First-principles data

## half-Heusler YPtSb
HSEsol results
lattice constant a: 6.509 Å
measured: a = 6.516 Å (diffraction)